[r²SCAN] cubic SrMg2 (Fd-3m, no. 227): volume per atom = 31.3 Å3/atom [measured: SrMg2 (P63/mmc): volume = 31.40 Å³/atom (diffraction)]
[r²SCAN] In2S2Se (Immm): volume per atom = 24.7 Å3/atom
[HSE06] hexagonal PdBaP (P-6m2, no. 187): volume per atom = 24.3 Å3/atom
[r2SCAN+SOC] tetragonal Ru3W5 (P-4m2, no. 115): volume per atom = 15.2 Å3/atom
[r²SCAN] orthorhombic Al2GaBP4 (Pmm2, no. 25), at 3 GPa: volume per atom = 17.5 Å3/atom
[AM05] trigonal Ti4W3Ta2 (P-3m1, no. 164): volume per atom = 16.0 Å3/atom
[BLYP] trigonal Cu9Au2Al (P-3m1, no. 164): volume per atom = 14.2 Å3/atom
[r²SCAN] A15 SnMo3, +0.8% biaxial strain in the (110) plane: volume per atom = 16.7 Å3/atom
[r²SCAN] hexagonal Ti5HfN6 (P-6m2, no. 187): volume per atom = 9.9 Å3/atom
[HSE06+D3] α-WCl6, at 8 GPa: volume per atom = 20.1 Å3/atom [measured: WCl6 (R-3) at ambient pressure: volume = 25.50 Å³/atom (diffraction)]
[BLYP] cubic CdCsCl3 (Pm-3m, no. 221), +4.5% biaxial strain in the (001) plane: volume per atom = 34.0 Å3/atom [measured: unstrained CdCsCl3 (Pm-3m): volume = 28.12 Å³/atom (diffraction)]
[HISS+SOC] monoclinic PbIn2HgBr4 (C2/m, no. 12): volume per atom = 33.7 Å3/atom